## Cu2NbTi [P-6m2, No. 187]
WC results
remark: doubtful
average Fermi velocity: 2.626 10⁵ m/s

## CaC2 [I4/mmm, No. 139]
DFT (PBEsol) results
unit-cell parameter a: 3.818 Å
c-axis lattice parameter: 6.335 Å
density: 2.305 g/cm^3
mean nearest-neighbor separation: 1.687 Å
measured: a = 3.88, c = 6.37 Å (CaC2 I, tI6), density 2.22 g/cm³ (tetragonal, 298 K)

## D022 Al3Ta
PET-OMAD-S (machine-learned potential) results
θ_D from the mean sound velocity: 457.7 K

## SrGaSiH [P3m1]
DFT (PBEsol) results
density: 4.286 g/cm^3
mean nearest-neighbor separation: 2.099 Å
unit-cell parameter a: 4.150 Å
c-axis lattice parameter: 4.843 Å
mean Si-site bond distance (CN = 3): 2.447 Å
measured: a = 4.188, c = 5.003 Å (diffraction)

## Cu2AgSb [P-6m2, No. 187], at the lattice parameters of InCu2Sb
DFT (PBE) results
electronic density of states near the Fermi level (within about 0.2 eV): 0.497 states/eV per atom
average Fermi velocity: 7.853 10⁵ m/s

## Al2PN [P-4m2, No. 115]
PET-OMAD-S (machine-learned potential) results
B_0: 123 GPa

## BN [P-6m2, No. 187], P = 6 GPa
PBE0 results
calculated bandgap: 6.31 eV
measured: BN (P-6m2) at ambient pressure: optical gap 6.04 eV (deep-UV cryogenic micro-photoluminescence of the exciton)

## alpha-Li3Sb
DFT (PBEsol) results
atomic volume: 19.3 A^3/atom
measured: volume 19.88 Å³/atom (diffraction)